First-principles data

| compound | symmetry | system | theory | result | experiment |
|---|---|---|---|---|---|
| Zr4Nb4Ni | C2/m | - | isotropic Eliashberg theory in r2SCAN | superconducting Tc within the isotropic approximation to Eliashberg theory 13.3 K | - |
| ζ-V2O5 | C2/m | - | r2SCAN+U | atomic volume 12.5 Å³/atom | V2O5 (Pmmn): volume = 12.80 Å³/atom (292 K, diffraction) |
| cubic RuBe4Si | No. 216 | - | r²SCAN | E_f -0.39 eV per atom | - |
| rhombohedral CaTiO3 | No. 167 | wavelength: 193 | HSE06 with independent particles | linear absorption coefficient at a wavelength of 193 nm from HSE06 hybrid-functional bands 97.36 per μm; electronic dielectric constant ε∞ (HSE06, IPA) 4.61; constringence from HSE06 hybrid-functional bands 21.6 | CaTiO3 (Pnma): electronic permittivity = 6 (300 K) |
| Co3Ga4 | Im-3m | - | r²SCAN | chroma 15; lightness index L* 74; red–green coordinate a* -3; yellowness (b*) 15; minimum principal-axis plasma energy ħω_p,min 3.36 eV; intermediate-to-maximum principal plasma frequency ratio 1 | - |
| tetragonal La2Y | No. 139 | - | PBEsol | net magnetic moment μ 0.00 μ_B/atom | - |
| olivine Fe2GeS4 | - | (011) slab | r²SCAN | surface formation energy 0.47 J/m² | - |
| CsAuSi2Br6 | Pa-3 | (110) surface | r²SCAN | surface formation energy 0.09 J/m² | - |
| orthorhombic MnScGaS4 | No. 62 | (121) slab | r²SCAN | surface formation energy 0.57 J/m² | - |
| tetragonal HfZrAl6 | No. 123 | (113) slab | PBEsol | surface formation energy 1.84 J/m² | - |
| Tl4ZrTi2O8 | C2/m | - | r2SCANh | net magnetic moment μ 0.00 μ_B/atom | - |
| PbPtO2 | Pccm | - | r2SCAN+rVV10 | ρ 11.84 g/cc; E_hull (compound itself excluded from the hull) 73 meV per atom; cohesive energy 4.60 eV per atom | - |
| tetragonal Zr5Si4O2S4 | No. 107 | - | r²SCAN | ρ 5.02 g/cc; E_hull (compound itself excluded from the hull) 83 meV per atom; cohesive energy 6.06 eV per atom; D(EF) 0.18 per eV per atom | - |
| PaUTi | P-3m1 | - | r²SCAN | phonon-limited resistivity at 300 K along the most conductive direction (r2SCAN) 36.59 micro-ohm cm; resistivity anisotropy ρ_max/ρ_min (r2SCAN) 1.16; r2SCAN electron-phonon resistivity at 77 K in the Ziman approximation 6.64 micro-ohm cm; phonon-limited (1/ρ)(dρ/dT) at T = 300 K from r2SCAN 0.360 % per K; electron transport lifetime τtr at 300 K (Drude model, r2SCAN) 18.1 fs; ħω_p (r²SCAN) 2.59 eV | - |
| orthorhombic TlIn3S3 | No. 58 | - | r²SCAN | E_f -0.63 eV per atom | - |
| orthorhombic Sc5Tc3B4 | No. 47 | - | r²SCAN | ρ 5.68 g/cc; E_hull (compound itself excluded from the hull) 155 meV per atom; cohesive energy 5.74 eV per atom; D(EF) 0.72 per eV per atom | - |